{"compound": "InSb", "system": "thin film exposing the (110) face, thickness: approx. 12 Å", "method": "PBEsol", "EA [eV]": 4.0}
{"compound": "TiO2(B)", "method": "Buckingham (force field)", "volume per atom [Å³ per atom]": 12, "experiment": "TiO2 (P42/mnm): volume = 10.38 Å³/atom (diffraction)"}
{"compound": "LiIrGa2", "system": "thin film exposing the (110) face, ca. 8 Å thick, outermost lithium exchanged for silver", "method": "PBEsol", "work function [eV]": 4.7}
{"compound": "SnGe5Se6", "space_group": "Pm", "system": "neutral point defect Vac_Ge (site 3 of 3), supercell of 24 atoms", "method": "PBEsol", "mean outward relaxation of the nearest neighbours around the defect [Å]": 0.051, "displacement d_max of the most displaced host atom [Å]": 0.228}
{"compound": "YSc4Al2N7", "space_group": "Cm", "method": "r²SCAN", "remark": "doubtful: this method may have relaxed the cell to another structure than the given one", "volume per atom [Å³ per atom]": 11}
{"compound": "Li3TlSe3", "space_group": "Pm-3m", "method": "WC", "remark": "doubtful", "electronic density of states near the Fermi level (within about 0.4 eV) [states/eV per atom]": 0.246}
{"compound": "SnGeO4(110) surface", "space_group": "I4_1md", "system": "film thickness 9.4 Å", "method": "HSE06", "EA [eV]": 6.1}
{"compound": "Sc4AlInN6", "space_group": "Cmmm", "system": "neutral point defect Vac_N (site 1 of 4), 24-atom host supercell, chemical potentials taken from the elemental phases", "method": "WC", "remark": "doubtful: it includes the strain energy of another functional's geometry", "formation energy [eV]": 2.1}
{"compound": "HfZrN2(11-20) surface", "space_group": "P-6m2", "system": "film thickness 9.4 Å", "method": "PBEsol", "work function [eV]": 3.9}
{"compound": "HfSiO4", "space_group": "P2", "method": "r²SCAN", "volume per atom [Å³ per atom]": 15, "experiment": "HfSiO4 (I41/amd): volume = 10.73 Å³/atom (diffraction)"}
{"compound": "Hf4Al2CN", "space_group": "P-3m1", "system": "neutral point defect Vac_N, supercell of 32 atoms", "method": "PBEsol", "electronic density of states near the Fermi level (within about 0.4 eV) [states/eV per atom]": 0.440}
{"compound": "NbMo2S6", "space_group": "Cm", "system": "2D sheet, layer count 2", "method": "LDA", "calculated band gap [eV]": 0.0}